Computed values

compound & symmetry & case & experiment & method & remark & theoretical bandgap [eV] \\
\hline
HfNiSi$_{3}$ & P2/m & +0.8% equibiaxial strain in (100) & - & hybrid DFT (HSE06) & - & 0.00 \\
FePdS2 & P-6m2 & at 4 GPa & - & hybrid DFT (HSE06) & - & 0.00 \\
TaP & Cmcm & - & TaP (I41md): band gap 0 eV (metallic, no gap) & SCAN & - & 0.00 \\
C$_{20}$H$_{20}$AsF$_{6}$O$_{4}$S$_{12}$ & P$\bar{1}$ & pressurized to 1 GPa & - & PBEsol+D3(BJ) & - & 0.00 \\
aluminium antimonate & Cmcm & - & - & DFT (r2SCAN) & - & 1.99 \\
C$_{3}$Si$_{5}$ & Pmm2 & - & - & vdW-DF3-opt1 & - & 0.00 \\
TiBr$_{2}$Cl & Amm2 & - & - & N12 & - & 0.27 \\
Mn2Ir2Co2GaSi & P-4m2 & - & - & PBEsol+DMFT & - & 0.00 \\
SrCa$_{2}$Te$_{3}$ & P$\bar{3}$m1 & - & - & HSE12s & - & 2.36 \\
Pb$_{3}$HfTiMnO$_{9}$ & P3m1 & - & - & DD-r²SCANH & - & 2.84 \\
dinickel silicide & P6$_{3}$/mmc & in the Pd$_{2}$Si lattice & unstrained Ni2Si (Pnma): band gap 0 eV (metallic, no gap) & DFT (r2SCAN) & - & 0.00 \\
Mg$_{2}$ZrPbO$_{6}$ & R3 & +3% equibiaxial strain in (0001) & - & hybrid DFT (HSE06) & - & 3.67 \\
Nb4TiC5 & R-3m & - & - & hybrid DFT (HSE06) & - & 0.00 \\
weberite-type La$_{3}$NbO$_{7}$ & Pnma & -2.4% equibiaxial strain in (100) & unstrained La3NbO7 (phase not stated): band gap 3.9 eV (powder) & HISS & - & 5.04 \\
antipolar orthorhombic zirconium oxide & - & +1.6% (001) biaxial strain, out-of-plane dimension fixed & unstrained ZrO2 (P21/c): band gap 5.5 eV & GW (G₀W₀@HSE06) & - & 5.57 \\
MgCd$_{2}$Zn$_{3}$Te$_{6}$ & P3m1 & - & - & PBEsol+D3(BJ) & - & 0.83 \\
Zr$_{3}$TaSn$_{2}$ & P$\bar{3}$m1 & - & - & MGGAC & - & 0.00 \\
La$_{4}$CoBi$_{2}$ & I4/mmm & - & - & DFT (LDA) & - & 0.00 \\
Bi2Si3O9 & P63/m & - & - & M11 & - & 10.64 \\
Cs$_{4}$SnPb$_{3}$Br$_{12}$ & I4/m & - & - & hybrid DFT (HSE06) & - & 2.13 \\
iron cyanamide & P6$_{3}$/mmc & - & - & PBEsol+DMFT & not the ground state & 2.04 \\
Si$_{3}$N & Cmmm & pressurized to 3 GPa & - & r²SCAN+rVV10 & - & 0.00 \\
CsRbCa2P2 & P4mm & - & - & DD-r²SCANH & - & 2.79 \\
In8P2As4BiSb & I-42m & - & - & hybrid DFT (HSE06) & - & 0.00 \\
post-perovskite magnesium metagermanate & Cmcm & - & MgGeO3 (Pbca): optical gap 5.68 eV (polycrystal, 295 K, diffuse reflectance) & N12-SX & - & 5.17 \\
SrAlB$_{2}$O$_{6}$ & R$\bar{3}$ & pressurized to 2 GPa & - & DFT (LDA) & - & 0.00 \\
Ti4Mn3Rh & P4/mmm & -4.5% uniaxial strain along [110] & - & rSCAN & - & 0.00 \\
HfZrIr6B & F-43m & +3% biaxial strain in the (001) plane & - & hybrid DFT (HSE06) & - & 0.00 \\
CrHgO$_{2}$ & R$\bar{3}$m & in the CrZnO$_{2}$ lattice & - & TM & - & 0.00 \\
CBrN & Pmmn & - & - & HSE06+D3 & - & 6.50 \\
CH$_{8}$N$_{4}$O$_{4}$S & P$\bar{1}$ & pressurized to 1.5 GPa & - & vdW-DF3-opt1 & - & 5.27 \\
PbBeZn$_{2}$Te$_{4}$ & P3m1 & - & - & hybrid DFT (HSE06) & - & 1.04 \\